Task: estimate the optB88-vdW result for the (11-20) surface of delafossite AgInO2 (R-3m) (8.2 Å film).
Answer: electron affinity 4.7 eV

Task: estimate the r2SCAN result for a substitutional C impurity at the B site in MgTiB4 (No. 191) (doped with 25% carbon).
Answer: density of states within about 0.4 eV of the Fermi level 0.241 states/eV per atom

Task: estimate the LDA result for NaBaInGa2P4 (No. 111) (remark: doubtful: it includes the strain energy of another functional's geometry).
Answer: formation energy -0.1 eV per atom

Task: estimate the r²SCAN+rVV10 result for Ni2Cu3 (No. 12) (remark: doubtful: it includes the strain energy of another functional's geometry).
Answer: formation energy 0.1 eV per atom

Task: estimate the rev-vdW-DF2 result for zinc-blende SiGe.
Answer: longitudinal speed of sound in a polycrystal 6.242 km/s, transverse speed of sound in a polycrystal 3.837 km/s and elastic Debye temperature 449.7 K

Q: What does RPBE give for a (0001) film of Y2O3 (about 10 Å thick)?
A: The electron affinity is 1.3 eV.

Q: What does MACE-MPA-0 (machine-learned potential) give for rock-salt manganous oxide (remark: not the ground state)?
A: The volume is 12 Å³ per atom.
In the lab, MnO (Fm-3m) shows a volume of 10.99 Å³/atom (diffraction).

Task: estimate the HSE06@PBE result for rutile hafnium dioxide.
Answer: calculated smallest direct gap 5.912 eV
In experiments on HfO2 (phase not stated), the smallest direct gap is 5.9 eV.

Q: What does PBE give for the (110) surface of RuFe (Pm-3m) (8.4 Å film)?
A: The work function is 4.8 eV.

Q: What does SevenNet-l3i5 (machine-learned potential) give for magnesium metasilicate(100) (No. 12) (thickness t = 15.5 Å)?
A: The surface energy is 0.9 J/m².

Task: estimate the PBEsol result for Ga substituting for Si in BaAlSi (P-6m2) (12.5% Ga).
Answer: density of states within about 0.4 eV of the Fermi level 0.544 states/eV per atom

Task: estimate the PBE result for Ni substituting for Li (site 2 of 2) in Li2ZrTeO6 (R3) (1 in 8).
Answer: substitution energy 3.8 eV

Q: What does LDA give for P substituting for Se in Cd4S3Se (P3m1) (25% P) (remark: doubtful: the moment doesn't fit the electron count, so bands are partly filled on this k-mesh)?
A: The net spin moment of the cell is 0.559 μB and the largest spin moment on one atom is 0.114 μB.

Q: What does PBE give for W3Mo2 (No. 69)?
A: The density of states within about 0.2 eV of the Fermi level is 0.517 states/eV per atom.

Q: What does LDA give for Ga3Al2P5 (No. 8)?
A: The formation energy is -0.5 eV per atom.

Q: What does r2SCAN give for Ag substituting for Hg in Hg2ZnTe3 (C2) (1 in 8) (remark: doubtful: it includes the strain energy of another functional's geometry)?
A: The substitution energy is 0.5 eV.

Task: estimate the rev-vdW-DF2 result for rhombohedral graphite (carbon).
Answer: lattice constant a 2.466 Å and lattice constant c 9.917 Å
Experimentally, it has a = 2.46, c = 10.1 Å (graphite, rhombohedral (β)).

Q: What does PBEsol give for N substituting for O (site 4 of 4) in MgTa2O6 (Pmn21) (1 in 24)?
A: The net spin moment of the cell is 1 μB.

Q: What does PBE give for a neutral Pt-on-Co antisite in CoPt3Ge2Si2 (Pm) (32-atom cell, from the pure elements) (remark: doubtful: it includes the strain energy of another functional's geometry)?
A: The formation energy is 0.2 eV.

Task: estimate the LDA result for D019 MoCo3(0001) (thickness t = 8.2 Å).
Answer: work function 5.1 eV

Task: estimate the PBE+D3(BJ) result for niobium(IV) selenide (No. 194).
Answer: volume 21 Å³ per atom
In the lab, it shows a volume of 21.44 Å³/atom (diffraction).

Task: estimate the LDA result for La2SO6(001) (No. 15) (thickness t = 12.1 Å) (remark: doubtful: it includes the strain energy of another functional's geometry).
Answer: surface energy 1.0 J/m²

Task: estimate the PBEsol result for ScGaO3 (No. 155) (remark: doubtful: it includes the strain energy of another functional's geometry).
Answer: formation energy -2.7 eV per atom

Q: What does r2SCAN give for Cs2PtC2 (No. 164)?
A: The volume is 29 Å³ per atom.
In the lab, it shows a volume of 28.71 Å³/atom (diffraction).

Q: What does rev-vdW-DF2 give for a 2D slab of Sb2SeTe2 (No. 8) (2 layers thick)?
A: The mean distance to the nearest neighbour is 2.953 Å, the height between the outermost atoms is 17.37 Å and the mean spacing of the layers is 10.01 Å.

Task: estimate the HSE06@PBE result for YGaO3(001) (No. 12) (thickness t = 18.1 Å).
Answer: electron affinity 4.6 eV

Q: What does PBE+D3(BJ) give for a 2D slab of 2H-stannic sulfide (3 layers thick)?
A: The cleavage energy is 0.3 J/m².

Q: What does r2SCAN give for the (100) surface of HfZrN (Pmn21) (6.5 Å film)?
A: The density of states within about 0.2 eV of the Fermi level is 0.799 states/eV per atom.

Task: estimate the LDA result for a 2D slab of SnSi2C3 (No. 44) (1-layer) (remark: doubtful).
Answer: cleavage energy 0.2 J/m²

Task: estimate the MACE-MPA-0 (machine-learned potential) result for GaAl2P2As (No. 8).
Answer: elastic Debye temperature 420.8 K

Task: estimate the PBE result for neutral antisite S on the Nb sublattice in a sheet of niobium(IV) sulfide (supercell size: 36 atoms) (remark: doubtful).
Answer: density of states within about 0.4 eV of the Fermi level 0.531 states/eV per atom

Task: estimate the PBE0@PBE result for a substitutional As impurity at the P site in cubic gallium monophosphide (site fraction 1/16).
Answer: calculated widest gap near the Fermi level 2.810 eV and calculated gap between filled and empty levels 2.810 eV
As measured, GaP (F-43m) has a band gap of 2.24 eV (p-type).